At the HSE level, double perovskite NaLa2TaO6 shows a volume of 13.9 Å³/atom.
At the r²SCAN level, perovskite PbRuO3 (Pnma) shows a volume of 12.4 Å³/atom.
According to Boltzmann equation in r2SCAN, 9R-barium metagermanate (R-3m) has a share of the lattice thermal conductivity that is tunnelling between modes at 300 K by the Boltzmann equation in r2SCAN of 7.14 %, a ratio of the lattice thermal conductivity in r2SCAN at 300 K in the best direction to that in the worst of 1.03, a lattice thermal conductivity in r2SCAN at 300 K in the worst direction of 5.05 W/(m K), a mean width of the phonons, as a share of their frequency, in r2SCAN at 300 K of 2.2 % and a mean lattice thermal conductivity at 300 K by the Boltzmann equation in r2SCAN of 5.09 W/(m K).
At the r2SCAN+rVV10 level, the Be5 Se2 Te3 (42-1) surface (C2) shows a surface energy of 0.61 J/m2.
Experiment gives CdTe (F-43m) a volume of 34.01 Å³/atom (diffraction). According to r²SCAN, cubic cadmium(II) telluride has a volume of 35.2 Å³/atom.
At the HSE06, on the structure from r2SCAN, of the electrons alone, at long wavelengths level, Cd3Ru2O9 (P-1) shows a refractive index in HSE06 of 2.392 and a birefringence in HSE06 of 0.324.
According to HSE06 with spin-orbit coupling where it matters, at 300 K, HgIn2S4 (Fd-3m) has a density-of-states mass of the electrons in HSE06 of 0.10 mₑ.
According to r²SCAN, the Ga1 Nd1 O4 Sr1 (110) surface (I4mm) (remark: 4f levels left out) has an ionization energy of 6.02 eV.